Crystal, Symmetry, Case, Functional, Remark, Result, measured
ScP2S4Br, "P4/mmm, #123", -, r2SCAN meta-GGA, -, calculated band gap 0.00 eV, -
ZnSe, -, -, DFT-LDA, -, G_Hill 31.60 GPa; E_VRH 82.72 GPa; elastic stiffness constant C11 98.29 GPa; elastic stiffness constant C12 59.13 GPa; elastic stiffness constant C44 43.55 GPa, "shear modulus = 29.1 GPa, Young's modulus = 70 GPa (CVD material), C11 = 81 GPa (298 K), C12 = 48.8 GPa (cubic ZnS structure), C44 = 44.1 GPa (cubic ZnS structure)"
WMoO6, -, "sheet, +0.5% uniaxial strain along a shortest lattice vector", DFT (PBE), doubtful, electron affinity 6.87 eV, -
B4AlNP4, "R3m, #160", -, PBEsol+D3(BJ), doubtful: it includes the strain energy of another functional's geometry, ΔE_f -0.60 eV per atom, -